Calculated properties

Calculations on In<sub>2</sub>AuNi<sub>2</sub> [P3m1] with DFT (PBEsol) yield a formation enthalpy of -0.17 eV per atom.
With SevenNet-0 (machine-learned potential), we obtain for ordered Zr<sub>0.5</sub>Ti<sub>0.5</sub>O<sub>2</sub> [C2] a formation enthalpy of -3.06 eV per atom. In the lab, ZrTiO4 (orthorhombic alpha-PbO2 type, disordered, Pbcn) shows a formation enthalpy of -2015 kJ/mol (powder, 298 K, oxide-melt solution calorimetry with tabulated oxide enthalpies).
With DFT (PBE), we obtain for ordered ZrS<sub>1.5</sub>Se<sub>0.5</sub> [P3m1] (remark: doubtful: it includes the strain energy of another functional's geometry) a formation enthalpy of -1.56 eV per atom.
Calculations on Ca<sub>4</sub>KAsO<sub>3</sub> [P-6m2] with revTPSS (remark: doubtful: it includes the strain energy of another functional's geometry) yield a formation enthalpy of -1.91 eV per atom.
With rVV10, we obtain for Ca2TiNbO6 [P4/mmm] (remark: doubtful: it includes the strain energy of another functional's geometry) a formation enthalpy of -3.10 eV per atom.
With DFT (PBE), we obtain for Nb<sub>2</sub>TaC<sub>3</sub> [P-3m1] a formation enthalpy of -0.65 eV per atom.
Calculations on AlGaO<sub>3</sub> [Cm] with DFT (PBE) (remark: doubtful: it includes the strain energy of another functional's geometry) yield a formation enthalpy of -2.38 eV per atom.
With RPBE, we obtain for scheelite-type NaTcO4 [I41/a] (remark: doubtful: it includes the strain energy of another functional's geometry) a formation enthalpy of -1.57 eV per atom.
Calculations on FePt2Ni [P4/mmm] with DFT (PBEsol) yield a formation enthalpy of -0.19 eV per atom.
With DFT (LDA), we obtain for ordered Mg<sub>0.25</sub>Cd<sub>0.25</sub>Zn<sub>0.5</sub>O [P3m1] a formation enthalpy of -1.85 eV per atom.
Calculations on NaNbO<sub>3</sub> (sodium niobium oxide) [Pm] with SCAN (remark: doubtful: it includes the strain energy of another functional's geometry) yield a formation enthalpy of -2.80 eV per atom. Measurements on NaNbO3 (Pbcm) find a formation enthalpy of -1315.9 kJ/mol (298 K).
Calculations on Ag<sub>3</sub>LaBa<sub>2</sub>O<sub>7</sub> [Pmmm] with vdW-DF2 yield a formation enthalpy of -1.96 eV per atom.
Calculations on Ba<sub>5</sub>OSe<sub>4</sub> [I4/mmm] with SevenNet-l3i5 (machine-learned potential) yield a formation enthalpy of -2.06 eV per atom.
With SevenNet-0 (machine-learned potential), we obtain for PdPtSe2 [P-3m1] a formation enthalpy of -0.24 eV per atom.
Calculations on NiCoPAs [Pmm2] with TPSS (remark: doubtful: it includes the strain energy of another functional's geometry) yield a formation enthalpy of -0.31 eV per atom.
Calculations on SiC [P-6m2] with PBE+D3(BJ) yield a formation enthalpy of 0.94 eV per atom. Experimentally, SiC (phase not stated) has a formation enthalpy of -15 kcal/mol (298 K).